First-principles data

Q: What does r2SCAN give for NdNiGe3 in Cmmm?
A: The volumetric mass density is 7.48 g cm⁻³, the energy above the lowest-energy combination of other phases is 2 meV atom⁻¹ and the density of states at the Fermi energy is 0.26 per eV per atom.

Task: estimate the r2SCAN+rVV10 result for cubic TmAu(110) on a cubic Au(100) substrate, lattice match 4.
Answer: work per unit area to separate the interface into two free surfaces 3.04 J/m^2, shortest film–substrate distance 2.78 Å and V_CPD -1.51 eV

Q: What does r2SCAN+rVV10 give for cubic Al(111) on an orthorhombic Sr₂Si(010) substrate?
A: The shortest film–substrate distance is 2.45 Å and the interfacial dipole shift is 1.40 eV.

Task: estimate the r2SCAN+rVV10 result for R-3m RbSmSe2(10-14) on P63mc BeO(11-20).
Answer: work per unit area to separate the interface into two free surfaces 0.409 J/m^2, shortest film–substrate distance 2.51 Å and interfacial dipole shift -0.280 eV

Task: estimate the r2SCAN+rVV10 with HSE06 band edges result for Fddd RuGa2(010) on Pnma BaH2(001), fit 2.
Answer: valence band offset E_v(RuGa₂) − E_v(BaH₂) 2.50 eV and conduction band offset E_c(RuGa₂) − E_c(BaH₂) -0.796 eV

Q: What does r2SCAN+rVV10 give for cubic Cu(111) on a rhombohedral GeSb₂Te₄(0001) substrate (remark: this method failed a lab check: work of separation)?
A: The work per unit area to separate the interface into two free surfaces is 1.10 J/m^2.

Task: estimate the r2SCAN+rVV10 result for trigonal PtSe₂(0001) on a rhombohedral KNO₃(112̄0) substrate.
Answer: shortest film–substrate distance 3.14 Å and interfacial dipole shift 0.123 eV

Task: estimate the r2SCAN+rVV10 with HSE06 band edges result for the cubic MgAu(100)/cubic MgO(100) interface (remark: this method failed a lab check: a barrier's change between two metals on one substrate).
Answer: Schottky barrier Φ_n 4.09 eV and Schottky barrier Φ_p 2.61 eV

Task: estimate the G0W0 with spin-orbit coupling result for CdZn4S5 in P3m1.
Answer: calculated band gap E_g 2.83 eV
When CdZn4S5 (alloy, F-43m) is measured, the band gap is 3.25 eV (film, 190 nm, optical absorption).

Task: estimate the r2SCAN+rVV10 result for monoclinic MgV₂O₆(001) on an orthorhombic ZnSiN₂(100) substrate.
Answer: work per unit area to separate the interface into two free surfaces 1.20 J/m^2, shortest film–substrate distance 1.67 Å and interfacial dipole shift -0.775 eV

Q: What does r2SCAN give for Yb/AlGaAs₂(001)?
A: The interfacial energy per unit area (γ_int) is -2.47 J/m^2.

Q: What does r2SCAN+rVV10 give for hexagonal Pd₂Ge(101̄1) on a cubic TaN(100) substrate, lattice match 2?
A: The work per unit area to separate the interface into two free surfaces is 1.95 J/m^2, the shortest film–substrate distance is 2.19 Å and the V_CPD is 1.49 eV.